Calculated properties

Formula; Space group; System; Theory; Remark; Result; measured
trigonal BaSrO₂; P3̄m1, no. 164; -; DFT-HSE06; -; "lattice constant a 3.661 Å; lattice constant c 12.83 Å; density 5.731 g/cm³; mean distance to the nearest neighbour 2.642 Å"; -
monoclinic GaIn₃N₂Sb₂; Pm, no. 6; ε_[001] = +2.4%, uniaxial; DFT-r2SCAN; -; "lattice constant a 5.787 Å; lattice constant b 3.251 Å; lattice constant c 9.181 Å; density 6.595 g/cm³; mean distance to the nearest neighbour 2.269 Å; shortest distance from Ga to its first shell of neighbours 1.958 Å"; -
orthorhombic FeAlSi₂; Cmcm, no. 63; ε_[001] = +3%, uniaxial; DFT-r2SCAN; -; "lattice constant a 3.435 Å; lattice constant b 8.313 Å; lattice constant c 7.283 Å; density 4.439 g/cm³; mean distance to the nearest neighbour 2.361 Å; shortest distance from Al to its first shell of neighbours 2.355 Å"; -
TiFe3In2; P4/mmm; -; DFT-PBEsol; doubtful; "lattice constant a 3.021 Å; lattice constant c 9.458 Å"; -
Y3NiAg2; P4/mmm; -; DFT-r2SCAN; -; "lattice constant a 3.487 Å; lattice constant c 10.95 Å; density 6.748 g/cm³; mean distance to the nearest neighbour 3.033 Å"; -
triclinic C₁₃H₁₂N₂O₂; P1̄, no. 2; at a pressure of 2 GPa; rVV10; -; "lattice constant a 6.129 Å; lattice constant b 8.237 Å; lattice constant c 10.63 Å; density 1.603 g/cm³; mean distance to the nearest neighbour 1.157 Å; shortest distance from H to its first shell of neighbours 1.086 Å"; C13H12N2O2 (P-1): a = 6.737, b = 9.515, c = 10.495 Å (single crystal, 298 K, single-crystal X-ray diffraction, on the paper's own axes)
rhombohedral sodium indate; R3̄m, no. 166; ε_[11̄00] = -1.6%, uniaxial; DFT-HSE06; -; "lattice constant a 3.208 Å; lattice constant c 16.46 Å; density 5.707 g/cm³; mean distance to the nearest neighbour 2.242 Å; shortest distance from O to its first shell of neighbours 2.182 Å; longest distance from O to its first shell of neighbours 2.449 Å"; unstrained NaInO2 (CsCl2I type, R-3m): a = 3.235, c = 16.35 Å
Mg2CdZnO4; Cmmm; -; DFT-r2SCAN; -; "lattice constant a 6.205 Å; lattice constant b 8.783 Å; lattice constant c 3.087 Å; density 5.733 g/cm³; mean distance to the nearest neighbour 2.152 Å"; -
hexagonal NdRh₆Ge₄; P6̄m2, no. 187; at a pressure of 8 GPa; DFT-r2SCAN; -; "lattice constant a 7.075 Å; lattice constant c 3.814 Å; density 10.57 g/cm³; mean distance to the nearest neighbour 2.504 Å; shortest distance from Ge to its first shell of neighbours 2.445 Å; longest distance from Ge to its first shell of neighbours 2.518 Å"; NdRh6Ge4 (P-6m2) at ambient pressure: a = 7.144 Å (single crystal, single-crystal X-ray diffraction)
ZrS2; -; sheet; DFT-r2SCAN; -; "lattice constant a 3.691 Å; mean distance to the nearest neighbour 2.570 Å; height between the outermost atoms 2.872 Å"; -
AsFCl2; Cm; at 2 GPa; rev-vdW-DF2; -; "lattice constant a 5.774 Å; lattice constant b 10.23 Å; lattice constant c 3.965 Å; density 3.111 g/cm³; mean distance to the nearest neighbour 2.043 Å; shortest distance from Cl to its first shell of neighbours 2.254 Å"; -
monoclinic CrBi₄Te₇; C2/m, no. 12; -; DFT-PBEsol; -; "lattice constant a 14.03 Å; lattice constant b 4.313 Å; lattice constant c 13.06 Å; density 7.736 g/cm³; mean distance to the nearest neighbour 2.931 Å; β of the conventional cell 104.6 °"; -
tetragonal Cr₈Ru; I4/mmm, no. 139; +1.5% (001) biaxial strain; DFT-r2SCAN; -; "lattice constant a 8.678 Å; lattice constant c 2.818 Å; density 8.091 g/cm³; mean distance to the nearest neighbour 2.425 Å; shortest distance from Ru to its first shell of neighbours 2.550 Å; longest distance from Ru to its first shell of neighbours 2.910 Å"; -
Hf5Cd4Al; P4/mmm; +1.5% biaxial strain in the (001) plane; DFT-r2SCAN; -; "lattice constant a 3.076 Å; lattice constant c 21.65 Å; density 11.10 g/cm³; mean distance to the nearest neighbour 3.032 Å; shortest distance from Al to its first shell of neighbours 2.928 Å; longest distance from Al to its first shell of neighbours 3.076 Å"; -
orthorhombic CaLaAuSSe₂; Cmcm, no. 63; at a pressure of 4 GPa; DFT-r2SCAN; -; "lattice constant a 4.054 Å; lattice constant b 13.10 Å; lattice constant c 10.58 Å; density 6.688 g/cm³; mean distance to the nearest neighbour 2.673 Å; shortest distance from Au to its first shell of neighbours 2.554 Å"; -
tetragonal Au₂CdZn; I4/mmm, no. 139; -; DFT-r2SCAN; doubtful; "lattice constant a 4.521 Å; lattice constant c 6.800 Å"; -